First-principles data

| formula | space group | case | theory | remark | result | observed |
|---|---|---|---|---|---|---|
| In<sub>2</sub>AlSb<sub>2</sub>As | P3m1, No. 156 | - | r2SCAN+rVV10 | doubtful: it includes the strain energy of another functional's geometry | formation energy -0.3 eV per atom | - |
| Li<sub>2</sub>AgSn<sub>2</sub> | I4<sub>1</sub>/amd, No. 141 | - | PBEsol | - | volume 21 Å³ per atom | - |
| LaYTe<sub>6</sub> | - | neutral Te vacancy defect (Vac<sub>Te</sub>) (next to 4 Te and 2 Y) in a sheet, 32-atom supercell | PBEsol | - | density of states within about 0.4 eV of the Fermi level 0.249 states/eV per atom | - |
| pyrite-type GeO<sub>2</sub> | - | - | PBE | - | volume 9 Å³ per atom | GeO2 (P42/mnm): volume 9.22 Å³/atom (diffraction) |
| HfZrS<sub>2</sub>Te<sub>2</sub> | P3m1, No. 156 | Te-site I (I<sub>Te</sub>) (next to 3 Hf), 25% I doping | PBE+D3(BJ) | - | lattice constant a 3.743 Å; lattice constant c 12.57 Å; mean distance from the doped site to its 3 nearest neighbours 2.942 Å; change in volume per atom 0.230 % | - |
| (11-20)-oriented AlBNSb surface | P3m1, No. 156 | 3.4 Å thick film | r2SCAN | - | ionization potential 5.0 eV | - |
| ZrVCo<sub>2</sub>Si<sub>2</sub> | Pmn2<sub>1</sub>, No. 31 | - | MACE-MPA-0 (machine-learned potential) | - | shear modulus (Hill average) 80.69 GPa; Young's modulus (Hill average) 211.3 GPa; highest zone-centre vibration of the computed cell 401.4 cm⁻¹; Poisson's ratio (Hill average) 0.309; longitudinal speed of sound in a polycrystal 6.721 km/s; transverse speed of sound in a polycrystal 3.534 km/s | - |
| (0 0 1)-oriented Hf<sub>2</sub>N<sub>2</sub>O surface | C2/c, No. 15 | 7.2 Å thick film | SevenNet-l3i5 (machine-learned potential) | - | surface energy 1.3 J/m² | - |
| (0 0 1)-oriented TiGe<sub>2</sub>O<sub>6</sub> surface | C2, No. 5 | 5.8 Å thick film | r2SCAN+rVV10 | doubtful: it includes the strain energy of another functional's geometry | surface energy 1.6 J/m² | - |
| GaIn<sub>3</sub>O<sub>6</sub> | R3, No. 146 | - | PBEsol | - | static dielectric constant 14 | - |
| YSc<sub>3</sub>InN<sub>5</sub> | I4mm, No. 107 | N-site C (C<sub>N</sub>) (next to 2 Sc and 4 Y), 1/25 substitution | PBEsol | doubtful | net spin moment of the cell 0.393 μB; largest spin moment on one atom 0.165 μB | - |
| (0 0 1)-oriented Ag<sub>2</sub>Cd surface | Immm, No. 71 | 9.0 Å thick film | SevenNet-l3i5 (machine-learned potential) | - | surface energy 0.8 J/m² | - |
| GaB5As6 | Cm | Si substituting for As (site 5 of 6), 1 in 18 | MACE-MPA-0 (machine-learned potential) | - | substitution energy 0.5 eV | - |
| Pt | Fm-3m, No. 225 | - | MS2 | - | density of states within about 0.2 eV of the Fermi level 1.826 states/eV per atom; mean Fermi velocity 4.170 10⁵ m/s | - |
| SnGeSeTe | Pm, No. 6 | 2D sheet, 2 ML | LDA | doubtful | ionization potential 4.8 eV | - |
| YNbO4 | P2/c | (001) surface, 10.5 Å film | BLYP | - | calculated smallest direct gap 3.609 eV | bulk YNbO4 (C2/c): band gap 4.1 eV |
| L12 Fe<sub>3</sub>Pt | - | - | PBEsol | - | density of states within about 0.4 eV of the Fermi level 1.206 states/eV per atom; spin polarisation near the Fermi level -27.56 %; largest spin moment on one atom 2.522 μB | ordered moment 2.7 μB (for Fe) |
| Li<sub>2</sub>InAlS<sub>4</sub> | I-4, No. 82 | neutral Li vacancy defect (Vac<sub>Li</sub>) (site 2 of 2), 32-atom supercell, referenced to the pure elements | PBE | doubtful: it includes the strain energy of another functional's geometry | formation energy 3.8 eV | - |
| ZrMoS<sub>4</sub> | P-6m2, No. 187 | S-site Br (Br<sub>S</sub>) (next to 3 Mo), 1/16 substitution | PBE+D3(BJ) | - | substitution energy 0.7 eV | - |
| Pb<sub>2</sub>SeS | P4/mmm, No. 123 | - | PBE | - | lattice constant a 4.321 Å; lattice constant c 6.105 Å; density 7.655 g/cm³; mean distance to the nearest neighbour 3.052 Å; shortest distance between two atoms 3.052 Å | - |
| (10-10)-oriented hcp Ag surface | P6<sub>3</sub>/mmc, No. 194 | 9.9 Å thick film | revPBE | doubtful: it includes the strain energy of another functional's geometry | surface energy 0.6 J/m² | Ag (Fm-3m): mean surface energy 1.14 J/m² (crystal-vapour) |
| Cs<sub>3</sub>Rb<sub>2</sub>Br<sub>2</sub>I<sub>3</sub> | I4/mmm, No. 139 | neutral antisite Br on the I sublattice (Br<sub>I</sub>) (next to 2 Cs and 4 Rb), 30-atom supercell, referenced to the pure elements | MACE-MPA-0 (machine-learned potential) | - | formation energy -0.4 eV | - |
| ZnAlInSe<sub>4</sub> | I-4, No. 82 | Se-site N (N<sub>Se</sub>), 1/20 substitution | PBE | - | net spin moment of the cell 0.996 μB; largest spin moment on one atom 0.416 μB | - |
| Cd<sub>2</sub>TeSe | P-4m2, No. 115 | - | r2SCAN | - | calculated band gap 0.9 eV | - |